Compound  Space group  Case  Method  Remark  Volume per atom [Å³/atom]  observed
RuCo2Ni2Si10  R3m  -  PBEsol  -  13.1  -
Ba2SrCdTe4  Imma  Imma configuration, 46% heteroatomic pairs  PET-OMat-S (machine-learned potential)  -  39.0  -
NiAg4Cu3  C2/m  -  PBEsol  -  14.0  -
NiCu5  Cmmm  at 10 GPa  r2SCAN  -  10.7  -
CaNiSn  P4/nmm  +2% strain applied along the [001] axis  r2SCAN  -  22.7  -
Li2CrI4  C2/m  -  HSE06  -  30.8  -
TaGeW2Si2  Amm2  at a pressure of 10 GPa  PBEsol  -  14.2  -
HfPdCuIn  F-43m  -  SevenNet-0 (machine-learned potential)  -  17.3  -
MnFeCo6  Pmmm  -  PBEsol  doubtful  10.4  -
Cu2ZnSiS2Se2  Fmm2  at a pressure of 8 GPa  r2SCAN  -  17.9  -
zinc-blende SiGe  -  -1.2% strain applied along the [001] axis  PBEsol  -  21.1  -
Ba4Si2N4Br2ICl  P1  -  PBEsol  -  27.0  -
Y2CuGe6  Amm2  -1% strain applied along the [010] axis  PBEsol  -  18.8  -
Na3CrO8  I-42m  -  PBEsol  -  11.4  -
Sr2RuPt3Si4  P-4m2  -  r2SCAN+rVV10  -  17.9  -
L12 Fe3Pt  -  FM configuration  PBEsol  -  12.4  Fe3Pt (Pm-3m): volume = 12.97 Å³/atom (diffraction)
Cu2GeTe3  Fdd2  -  PBEsol  -  26.2  -
C6H3F5O3Se  P-1  -  MACE-MPA-0+D3(BJ) (machine-learned potential)  -  12.0  -
UCu2As2  P-3m1  -  r2SCAN  -  18.7  -
Hf3ZrC2S2  P-3m1  -  PET-OMat-S (machine-learned potential)  -  15.1  -
ZrSeTe  Immm  at a pressure of 4.5 GPa  rVV10  -  26.5  -
CoNiCuAl2  P3m1  at a pressure of 12 GPa  r2SCAN  -  12.1  -
BeHgZn2Se4  R3m  -  PBEsol  -  22.5  -
AuCuBrI  P3m1  -  WC  -  27.8  -